Calculated properties

With r²SCAN, we obtain for chromium mononitride (CrN) in Pm-3n, no. 223 an average volume per atom of 13 Å³ per atom. Measurements on CrN (Fm-3m) find a volume of 8.92 Å³/atom (diffraction).
Calculations on La2Lu2TeSe5 in Cm, no. 8 with optB86b-vdW yield an average volume per atom of 27 Å³ per atom.
Calculations on CsI4 in I4/mmm with r2SCAN+rVV10 yield an average volume per atom of 51 Å³ per atom.
With r²SCAN, we obtain for IrSeBr in P-3m1, no. 164 an average volume per atom of 24 Å³ per atom.
Calculations on Na2CdSnS4 in I-4, no. 82 with HSEsol yield an average volume per atom of 26 Å³ per atom.
Calculations on lithium pertechnetate (LiTcO4) in Cmcm, no. 63 with GGA-PBE yield an average volume per atom of 14 Å³ per atom.
Calculations on Li3ScBi2 in Ibam, no. 72 with r2SCAN+rVV10 yield an average volume per atom of 26 Å³ per atom.
Calculations on Ca2Cu15Ag2 in R-3m, no. 166 with r²SCAN yield an average volume per atom of 14 Å³ per atom.
With r2SCAN+U, we obtain for Cs2CrVCl6 in P42/mcm an average volume per atom of 26 Å³ per atom.
With r²SCAN, we obtain for LaRhPtGeSi in P4/nmm, no. 129 an average volume per atom of 18 Å³ per atom.
With r²SCAN, we obtain for CaHBO3 in P21 an average volume per atom of 11 Å³ per atom. When CaHBO3 (P21/c) is measured, the volume is 10.61 Å³/atom (diffraction).
With r²SCAN, we obtain for PdTl2Pb in Cmce, no. 64 an average volume per atom of 26 Å³ per atom.
With GGA-PBEsol, we obtain for MgIr5Be2B2 in Cmmm, no. 65 an average volume per atom of 12 Å³ per atom.
Calculations on glaserite-type Rb3YV2O8 with r²SCAN yield an average volume per atom of 17 Å³ per atom.
With r2SCAN+rVV10, we obtain for Ra2PbSn2S5 in P-1, no. 2 an average volume per atom of 29 Å³ per atom.
With r²SCAN, we obtain for BaHgO2 in P6_3/mmc, no. 194 an average volume per atom of 23 Å³ per atom. When BaHgO2 (P6322) is measured, the volume is 20.59 Å³/atom (diffraction).
Calculations on CdSnSeBr2 in Pnma, no. 62 with r2SCAN+rVV10 yield an average volume per atom of 29 Å³ per atom.
With r2SCAN+U+rVV10, we obtain for MnAlF5 in Cmcm, no. 63 an average volume per atom of 12 Å³ per atom. Measurements on MnAlF5 (Cmcm) find a volume of 12.03 Å³/atom (diffraction).
With r²SCAN, we obtain for FeSc2O4(OH) in Cc, no. 9 an average volume per atom of 11 Å³ per atom.
Calculations on iron monoaluminide (FeAl) in Pm-3m, no. 221 (no spin) with r²SCAN yield an average volume per atom of 11 Å³ per atom. As measured, FeAl (Pm-3m) has a volume of 12.32 Å³/atom (diffraction).
Calculations on Ba2CoO3I in P4/nmm with r2SCAN+U+rVV10 yield an average volume per atom of 20 Å³ per atom.
Calculations on CaPbMn2O6 in Pmn2_1, no. 31 with r2SCAN+U yield an average volume per atom of 11 Å³ per atom.
With r²SCAN, we obtain for VBeSi in Pnma, no. 62 an average volume per atom of 11 Å³ per atom.
With GGA-PBE, we obtain for K2ScIO6 in Fm-3m an average volume per atom of 13 Å³ per atom.
Calculations on MoSCl in P-1, no. 2 with rev-vdW-DF2 yield an average volume per atom of 19 Å³ per atom.
With r²SCAN, we obtain for Hf3Ti2Pt3C in P6_3/mcm, no. 193 an average volume per atom of 16 Å³ per atom.
With r²SCAN, we obtain for PbSc2O4 in Cmcm, no. 63 an average volume per atom of 13 Å³ per atom.
Calculations on CsSnBi in Imm2, no. 44 with r2SCAN+rVV10 yield an average volume per atom of 42 Å³ per atom.
With r²SCAN, we obtain for CsTl4F5 in R-3m an average volume per atom of 23 Å³ per atom.
Calculations on KNa3Si4 in Cc, no. 9 with r²SCAN yield an average volume per atom of 26 Å³ per atom.
With GGA-PBE, we obtain for magnesium silver antimonide (MgAgSb) in F-43m, no. 216 an average volume per atom of 25 Å³ per atom. In the lab, MgAgSb (I-4c2) shows a volume of 22.27 Å³/atom (diffraction).
With GGA-PBEsol, we obtain for PaNiP in P6_3/mmc, no. 194 an average volume per atom of 16 Å³ per atom.